| Formula | Symmetry | Case | Theory | Remark | Result | observed |
|---|---|---|---|---|---|---|
| Re-Pt-Co compound Re3Pt12Co | P4/mmm | - | PET-OMat-S (machine-learned potential) | - | energy of formation 0.04 eV per atom | - |
| barium strontium chloride (Ba2SrCl6) | P-62m | with the lattice vectors of Ba2SrBr6 | r2SCAN | - | mean electron mass 0.60 electron masses | - |
| Sc2MnTeO8 | Cmmm | nonmagnetic calculation | LDA | doubtful: it includes the strain energy of another functional's geometry | energy relative to the ferromagnetic start 785.9 meV per Mn atom | - |
| anti-Ruddlesden–Popper Ca4As2O | I4/mmm | under biaxial strain of -1.5% in the (100) plane | HSE06 | - | lattice constant c 15.20 Å; density 3.480 g/cm³; mean distance to the nearest neighbour 2.542 Å; shortest distance from O to its first shell of neighbours 2.238 Å; longest distance from O to its first shell of neighbours 2.287 Å; strain normal to the (100) plane 0.621 % | unstrained Ca4As2O (I4/mmm): c = 15.449 Å |
| C10H2F4O2S | P-1 | at 1 GPa | HSE06+D3(BJ) | - | calculated smallest direct gap 4.383 eV | - |
| cubic boron monoarsenide | - | - | HSE06@PBE | - | calculated band gap 1.83 eV | band gap 1.82 eV (cubic (zinc blende), single crystal, 300 K, UV-visible absorption) |
| Ru-Mo-Al-Co compound Ru2MoAl7Co | Cm | - | HISS | - | net moment 0.16 μB per atom | - |
| strontium copper oxide (SrCu2O2) | I4_1/amd | - | HSE06 | - | calculated band gap 3.27 eV | band gap 3.3 eV |